Computed values

1. ZnWO$_4$ (zinc tungstate) [P2/c]: PET-OMat-S (machine-learned potential) mean atomic volume 12 Å³ per atom [experimental value: volume = 11.03 Å³/atom (diffraction)]
2. ordered Sr$_{0.5}$Ca$_{0.5}$O [R-3m], N substituting for O (N$_{O}$), 1 out of 14: DFT (r2SCAN) substitution energy 5.6 eV
3. rocksalt vanadium carbide(001) surface [Fm-3m], 8.2 Å thick film: DFT (PBEsol) average nearest-neighbor distance 1.985 angstrom, z$_{max}$ − z$_{min}$ of the slab's atomic positions 6.284 angstrom, shortest interatomic distance 1.912 angstrom
4. antifluorite magnesium germanide, Sb substituting for Ge (Sb$_{Ge}$), 1 out of 8: TPSS substitution energy 0.1 eV
5. ordered Mg$_{0.75}$Cd$_{0.25}$Cu$_2$ [P-4m2]: DFT (PBEsol) formation energy from the elements -0.1 eV per atom
6. ZnSiN$_2$ (zinc silicon nitride) [R-3m]: MACE-MPA-0 (machine-learned potential) mean atomic volume 9 Å³ per atom
7. Hf3ZrN4 [Pm-3m]: DFT (PBE) mean atomic volume 12 Å³ per atom
8. InBAs$_2$(11-20) surface [P3m1], 7.5 Å thick film: DFT (PBE) electron affinity (EA) 4.1 eV
9. LiAlTe2 [I-42d]: DFT (PBEsol) maximum phonon frequency at Γ (simulation cell) 336.0 cm⁻¹
10. ZnSe (zinc selenide): revPBE computed band-gap energy 1.3 eV [experimental value: band gap = 2.8 eV (0 K)]
11. ordered Cd$_{0.5}$Zn$_{0.5}$Te, (11-20) film, around 9 Å thick, {110} surface in the parent cubic setting, substitutional S on the outermost Te sites: DFT (PBE) ionization energy 5.3 eV
12. Zr$_3$CN [R-3]: DFT (PBEsol) DOS within ~0.4 eV of E$_F$ 0.600 states/eV per atom
13. AlCo$_8$Nb$_2$Ta [Cm]: MACE-MPA-0 (machine-learned potential) Voigt–Reuss–Hill shear modulus 83.82 GPa, Hill Young's modulus E$_H$ 223.8 GPa, maximum phonon frequency at Γ (simulation cell) 405.9 cm⁻¹, ΔH$_{mix}$ relative to Ta$_3$Co$_8$Al (C2/m) and Nb$_3$Co$_8$Al (C2/m) -1.585 meV per atom, ν (Hill average) 0.335, polycrystalline longitudinal elastic wave velocity v$_l$ 5.917 km/s
14. Ga2Al2As3P [Fmm2]: GFN1-xTB (tight binding) incompressibility 64 GPa
15. NaBiS$_2$ (sodium bismuth sulfide) [Fdd2], (010) surface, 8.8 Å thick film: PBE+D3(BJ) (remark: doubtful: it includes the strain energy of another functional's geometry) surface energy per unit area 0.5 J/m2
16. Ge3Si3N8 [C2], Ga substituting for Si (site 2 of 2), 1 in 6: DFT-LDA net magnetic moment of the simulation cell (spin only) 0.974 μB, maximum atom-resolved spin moment 0.070 μB